First-principles data

[DFT-PBEsol] monoclinic tungsten(VI) oxide (#14), ε_biax = -1% in the (001) plane: ΔE vs. the undeformed cell = 0.653 meV atom⁻¹, mean in-plane stress σ∥ (positive = tensile) = -0.540 GPa
[rev-vdW-DF2] WOTe (#187): mass density = 10.43 g cm⁻³, avg. NN distance rNN = 2.430 Å, cell length a = 3.125 Å, unit-cell parameter c = 12.33 Å, average Te-site bond length (3 nearest neighbors) = 2.708 Å
[PET-OMat-S (machine-learned potential)] W2MoSi6 (C222), -1.2% biaxial strain in the (100) plane: volume per atom = 13.4 Å³ per atom
[SevenNet-0 (machine-learned potential)] RuAl2 (#139): volume per atom = 14.1 Å³ per atom
[DFT-PBE] NaCuO (#139), ε_biax = -2.4% in the (001) plane: cell length a = 8.677 Å, unit-cell parameter c = 4.822 Å, mass density = 3.752 g cm⁻³, avg. NN distance rNN = 1.999 Å, shortest Na–neighbor distance in the first coordination shell = 2.331 Å, longest Na–X distance (X = first-shell neighbor) = 2.420 Å; vs lab value: unstrained NaCuO (I4/mmm): a = 8.87, c = 4.67 Å (diffraction)
[MACE-MPA-0 (machine-learned potential)] octalithium stannate (#185): K0 = 73 GPa
[DFT-PBE] FeCo3PtNi3 (#115), uniaxial [001] strain of +1.6%: net magnetic moment μ = 1.24 μB per atom
[WC] Li2NbBiO6 (R-3) (remark: doubtful: it includes the strain energy of another functional's geometry): E_form = -1.92 eV per atom
[PET-OMat-S (machine-learned potential)] Hg2Ga (#189): Voigt–Reuss–Hill shear modulus = 2.33 GPa, modulus of elasticity (Hill average) = 6.80 GPa, elastic constant C11 = 33.37 GPa, elastic constant C12 = 29.71 GPa, elastic constant C13 = 25.26 GPa, elastic constant C33 = 25.80 GPa
[PET-OMat-S (machine-learned potential)] ordered Ba0.5Ca0.5Sb2 (#6): lowest optical phonon frequency at Γ (imaginary shown as negative) = 41.25 1/cm
[optB88-vdW] Nb2WMoS8 (Pmm2), +3% uniaxial strain along [100] (remark: doubtful): average DOS within approximately ±0.4 eV of the Fermi level = 0.445 states/eV per atom
[DFT-r2SCAN] ordered Hg0.5Zn0.5S (#8): CBM effective mass = 0.11 mₑ
[r2SCAN+rVV10] W2S3Se (P3m1): volume per atom = 18.7 Å³ per atom
[r2SCAN+D3(BJ)-ATM] Sr2HfSnO6 (Fm-3m): ε(0) = 55.7
[SevenNet-0 (machine-learned potential)] ordered Ta0.5Nb0.5Mn2 (#216): Voigt–Reuss–Hill shear modulus = 24.75 GPa, modulus of elasticity (Hill average) = 71.28 GPa, elastic constant C11 = 232.9 GPa, elastic constant C12 = 180.3 GPa, elastic constant C44 = 23.77 GPa, Poisson's ratio νH in the Hill approximation = 0.440
[DFT-PBEsol] KLaSnRuO6 (#216): net magnetic moment μ = 0.20 μB per atom
[BLYP] Ti2W5 (#69), uniaxial [100] strain of +2%: volume per atom = 16.9 Å³ per atom
[revTPSS] vanadium aluminum carbide MAX phase, +3% [0001] uniaxial strain, lateral dimensions fixed: computed VBM–CBM gap = 0.00 eV; vs lab value: unstrained V2AlC (MAX phase, P63/mmc): band gap = 0 eV (a metal, no gap)
[DFT-PBEsol] AuInSSe (#160): computed VBM–CBM gap = 0.00 eV
[rev-vdW-DF2] ScBN2 (#187): E_form = -0.10 eV per atom
[GLLB-SC] ordered Zr0.5Ti0.5O2 (#8) (remark: doubtful): directionally averaged hole effective mass (harmonic mean) = 6.178 mₑ
[DFT-PBE] Ag (Fm-3m): K0 = 91 GPa; vs lab value: bulk modulus = 100 GPa (approximate value)
[DFT-r2SCAN] Ag6ZnSn (Pmm2): volume per atom = 17.7 Å³ per atom
[DFT-r2SCAN] MgHgZnTe3 (#8), keeping the CdHgZnTe3 lattice: avg. NN distance rNN = 2.718 Å, average Mg-site bond length (4 nearest neighbors) = 2.802 Å